Calculated properties

When ordered Hf$_{0.5}$Ti$_{1.5}$CN (space group Pmm2) (uniaxial [010] strain of +1.5%) is calculated with GGA-PBEsol, the largest C–ligand distance in the first coordination shell is 2.202 angstrom and the mean strain normal to the load axis is -0.259 %.
When Ga2AsSb (space group P3m1) is calculated with AM05, the volume is 26.2 Å³ per atom.
When SnZnPAs (space group Pmm2) is calculated with GGA-PBE, the bulk modulus is 59 GPa.
Measurements on unstrained Nb3Sb (Pm-3n) find a band gap of 0 eV (a metal, no gap). We ran optB88-vdW on Nb$_{3}$Sb (space group Pm$\bar{3}$n) (+2% biaxial strain parallel to (111)) and found that its computed bandgap is 0.00 eV.